Simulation summary

Compound  Symmetry  System  Theory  Remark  Volume [Å³ per atom]  experiment
InO  Immm  -  PBEsol  -  18.2  -
Ge$_{2}$NiRuSr  I$\bar{4}$m2  (100) in-plane biaxial strain of -0.8%  r²SCAN  -  18.4  -
Br$_{3}$CF$_{3}$Ge  C2/m  under 4 GPa  rVV10  -  19.5  -
Co4Mn3  R-3m  -  SevenNet-l3i5 (machine-learned potential)  -  10.5  -
Pd$_{3}$PtTi$_{4}$  Fmm2  -  MACE-MPA-0 (machine-learned potential)  -  15.6  -
C4H8N2OS  P21/c  at 2 GPa  rVV10  -  8.5  C4H8N2OS (P21/c) at ambient pressure: volume 10.29 Å³/atom (298 K, diffraction)
Al$_{3}$CoNi$_{2}$Ru$_{2}$  R3m  -  PET-OMat-S (machine-learned potential)  -  12.6  -
CHf$_{3}$N$_{2}$Ti$_{3}$  P31m  -  r²SCAN+D3(BJ)-ATM  -  14.1  -
Mn$_{2}$O$_{5}$Sr$_{3}$  Cmmm  -  PBEsol  -  13.7  -
Al$_{3}$AsBi$_{4}$In$_{2}$  R3m  -  PBEsol  -  32.3  -
UPtGa  P-62m  -  GAM  doubtful  20.6  -
In2SeS  P-6m2  -1% biaxial strain in the (0001) plane  rev-vdW-DF2  -  28.1  -
CrCo2PdN  P4/mmm  -  r²SCAN  doubtful  11.3  -
Be$_{2}$HgSeTe$_{2}$  C222  -  MACE-MPA-0 (machine-learned potential)  -  22.5  -
CuF$_{6}$Mo  R$\bar{3}$  -  CHGNet 0.3.0 (machine-learned potential)  -  13.8  -
AuC$_{2}$PTa$_{4}$  P$\bar{6}$m2  -  PBEsol  -  13.9  -
Ca$_{2}$Cl$_{6}$Pb  P$\bar{3}$1m  67% unlike-species pairs, P$\bar{3}$1m ordering  rev-vdW-DF2  -  28.7  -
NbRb$_{3}$Se$_{2}$Te$_{2}$  Fmm2  -  r²SCAN+rVV10+SOC  -  38.9  -
BrCsF$_{6}$  R$\bar{3}$m  -  r²SCAN  -  18.4  BrCsF6 (R-3): volume 17.48 Å³/atom (diffraction)
Cu2ZnSnS4  Ama2  -  PBEsol  -  19.5  Cu2ZnSnS4 (I-4): volume 20.02 Å³/atom (293 K, diffraction)
α-BMo  -  uniaxial strain ε = -1.5% along [001]  MACE-MPA-0 (machine-learned potential)  -  10.3  unstrained BMo (I41/amd): volume 10.23 Å³/atom (diffraction)
Nb$_{2}$PdTe$_{4}$  C2/m  -  SOGGA  -  22.5  -
S$_{4}$Se$_{2}$W$_{2}$Zr  P$\bar{3}$m1  -  rev-vdW-DF2  -  20.0  -
Ca$_{2}$Ge$_{3}$MgPt$_{4}$  P$\bar{4}$m2  -  MACE-MPA-0 (machine-learned potential)  -  19.3  -
PbHg3SeTe3  Pmm2  -  HSE06  -  36.6  -
SrSnO3  Imma  at 2.5 GPa  WC  -  13.3  SrSnO3 (Pnma) at ambient pressure: volume 13.07 Å³/atom (diffraction)
InS$_{3}$Sb  P3m1  -  rVV10  -  24.4  -
Ge$_{3}$NiPt$_{2}$Zr$_{3}$  P3m1  (11$\bar{2}$0) in-plane biaxial strain of -1%  r²SCAN  -  18.5  -
PtTeSe  P-3m1  -  HSE06+D3(BJ)  -  21.0  -
CsKTeF6  P312  -  SevenNet-l3i5 (machine-learned potential)  -  24.4  -
Ag4CuAuNb2Te8  I-4m2  -  PET-OMat-S (machine-learned potential)  -  32.1  -
Mo$_{2}$Se$_{4}$Te$_{2}$W  P3m1  uniaxial strain ε = +2.4% along [11$\bar{2}$0]  rev-vdW-DF2  -  23.1  -